- NaInSe2 in R-3m, #166: DFT (PBEsol) mass per unit volume 5.153 g cm⁻³, average nearest-neighbor distance ⟨d_NN⟩ 2.824 Å, a-axis length 3.973 Å, c-axis length 20.91 Å, average Se-site bond length (6 nearest neighbors) 2.885 Å; vs experiment: a = 3.972, c = 20.89 Å (powder, X-ray diffraction)
- Mn2CoIn in F-43m, #216, +3.6% biaxial strain in the (001) plane: DFT (PBEsol) (remark: doubtful) m_L (most magnetic element) 0.015 Bohr magnetons, elastic strain energy 12.82 meV atom⁻¹, direction-averaged in-plane stress σ_ip (positive for tension) 3.850 GPa